First-principles data

[MGGAC] MnFe3Co3Pt (Pmm2), 1 + 1 superlattice: mean density of states in a window of roughly ±0.4 eV centred on EF = 0.548 states/eV per atom, spin polarization near EF = -49.04 %, highest spin magnetic moment among all atomic sites = 3.342 μB
[PBEsol] Ca₂Ir₃Pb intermetallic (R3̄m, No. 166): mean density of states in a window of roughly ±0.4 eV centred on EF = 0.895 states/eV per atom
[LDA] YbPdPtPb intermetallic (P4/mmm, No. 123), superlattice with 1/1 periodicity: mean density of states in a window of roughly ±0.4 eV centred on EF = 3.290 states/eV per atom
[HSE06] tin bismuth telluride SnBiTe₃ (P2₁/m, No. 11): mean density of states in a window of roughly ±0.4 eV centred on EF = 0.370 states/eV per atom
[OFR2] Ti₂GaZn₃ intermetallic (R3̄m, No. 166): mean density of states in a window of roughly ±0.4 eV centred on EF = 0.551 states/eV per atom, spin polarization near EF = -22.31 %, highest spin magnetic moment among all atomic sites = 0.805 μB
[optB88-vdW] Sc₄AuAg₂Cd intermetallic (R3̄m, No. 166): mean density of states in a window of roughly ±0.4 eV centred on EF = 0.993 states/eV per atom
[rev-vdW-DF2] Pt₂TeSeS₂ (P3m1, No. 156), superlattice with 2/2 periodicity: mean density of states in a window of roughly ±0.4 eV centred on EF = 0.285 states/eV per atom
[OFR2] Pd6AlIn (R-3m), 2 + 2 superlattice: mean density of states in a window of roughly ±0.4 eV centred on EF = 0.750 states/eV per atom
[r²SCAN] cadmium mercury telluride CdHgTe₂ (P4/mmm, No. 123), superlattice with 3/3 periodicity: mean density of states in a window of roughly ±0.4 eV centred on EF = 0.471 states/eV per atom
[LDA] HfCoNiSi3 (R3m): mean density of states in a window of roughly ±0.4 eV centred on EF = 0.399 states/eV per atom
[LDA] Sn3Te (P4/mmm) (remark: doubtful): mean density of states in a window of roughly ±0.4 eV centred on EF = 0.477 states/eV per atom
[r2SCAN+rVV10] SbRh₃ (Pm3̄m, No. 221) (remark: doubtful: the average over energy may be far from the value at the Fermi level itself, and can even change the other way): mean density of states in a window of roughly ±0.4 eV centred on EF = 0.641 states/eV per atom
[PBEsol] cerium gold germanide CeAuGe (P6₃mc, No. 186): mean density of states in a window of roughly ±0.4 eV centred on EF = 2.725 states/eV per atom, spin polarization near EF = 67.50 %, highest spin magnetic moment among all atomic sites = 0.805 μB [experimental value: ordered moment = 1.1 μB (for Ce, neutron powder diffraction)]
[r²SCAN] La₂AgPb intermetallic (Fm3̄m, No. 225) (remark: doubtful: the average over energy may be far from the value at the Fermi level itself, and can even change the other way): mean density of states in a window of roughly ±0.4 eV centred on EF = 0.833 states/eV per atom
[HSE06] VCoGe2 (P4/nmm): mean density of states in a window of roughly ±0.4 eV centred on EF = 0.420 states/eV per atom
[r2SCAN-L] chromium phosphide (CrP) (P6₃/mmc, No. 194): mean density of states in a window of roughly ±0.4 eV centred on EF = 0.615 states/eV per atom
[HSE06] zirconium carbide Zr₄C (Pm3̄m, No. 221): mean density of states in a window of roughly ±0.4 eV centred on EF = 0.908 states/eV per atom
[SCAN] zirconium tantalum antimonide Zr₂TaSb (P4/mmm, No. 123): mean density of states in a window of roughly ±0.4 eV centred on EF = 0.646 states/eV per atom
[PBEsol] Fe₂Pt₃Ni intermetallic (P4/mmm, No. 123): mean density of states in a window of roughly ±0.4 eV centred on EF = 1.123 states/eV per atom, spin polarization near EF = -22.85 %, highest spin magnetic moment among all atomic sites = 2.902 μB
[AM05+SOC] FeNi₄ intermetallic (I4/m, No. 87): mean density of states in a window of roughly ±0.4 eV centred on EF = 1.177 states/eV per atom, highest spin magnetic moment among all atomic sites = 2.677 μB, maximum absolute m_orb over all atomic sites = 0.051 μB
[LDA] Fe3Ir (P63/mmc): mean density of states in a window of roughly ±0.4 eV centred on EF = 1.291 states/eV per atom
[PBEsol] LiPdCu₆ intermetallic (P4/nmm, No. 129), superlattice with 2/2 periodicity: mean density of states in a window of roughly ±0.4 eV centred on EF = 0.324 states/eV per atom, G_VRH = 51.95 GPa, Young's modulus (Voigt–Reuss–Hill average) = 138.4 GPa, Hill-averaged Poisson ratio = 0.332, longitudinal sound velocity vl (polycrystalline) = 4.883 km/s, polycrystalline transverse sound velocity = 2.446 km/s
[PBEsol] Y₃AsTe₂ (P3̄m1, No. 164): mean density of states in a window of roughly ±0.4 eV centred on EF = 0.471 states/eV per atom
[rev-vdW-DF2] molybdenum diarsenide (MoAs₂) (C2/m, No. 12): mean density of states in a window of roughly ±0.4 eV centred on EF = 0.407 states/eV per atom
[r²SCAN] Mo₄Co₂CuNi intermetallic (Pmm2, No. 25), superlattice with 1/1 periodicity: mean density of states in a window of roughly ±0.4 eV centred on EF = 0.782 states/eV per atom
[PBEsol] zirconium cobalt nickel germanide Zr₂CoNiGe₂ (Pmc2₁, No. 26), superlattice with 1/1 periodicity: mean density of states in a window of roughly ±0.4 eV centred on EF = 0.683 states/eV per atom, G_VRH = 90.01 GPa, Young's modulus (Voigt–Reuss–Hill average) = 229.6 GPa, maximum phonon frequency at Γ (simulation cell) = 288.5 cm⁻¹, Hill-averaged Poisson ratio = 0.276, longitudinal sound velocity vl (polycrystalline) = 5.971 km/s
[OFR2] VPdIr2Pt2 (C2/m), 1 + 1 superlattice: mean density of states in a window of roughly ±0.4 eV centred on EF = 1.199 states/eV per atom
[r2SCAN+rVV10] NbWS4 (R-3m), 1 + 1 superlattice: mean density of states in a window of roughly ±0.4 eV centred on EF = 0.428 states/eV per atom
[BLYP] Hf2Ti2In (Pmmn), 2 + 2 superlattice: mean density of states in a window of roughly ±0.4 eV centred on EF = 1.231 states/eV per atom
[LDA] HfCoB3 (Cmcm): mean density of states in a window of roughly ±0.4 eV centred on EF = 0.260 states/eV per atom
[r²SCAN] Hf₂CoPt intermetallic (P2₁/m, No. 11): mean density of states in a window of roughly ±0.4 eV centred on EF = 0.685 states/eV per atom
[rev-vdW-DF2] niobium molybdenum nitride NbMoN (P4/nmm, No. 129): mean density of states in a window of roughly ±0.4 eV centred on EF = 0.324 states/eV per atom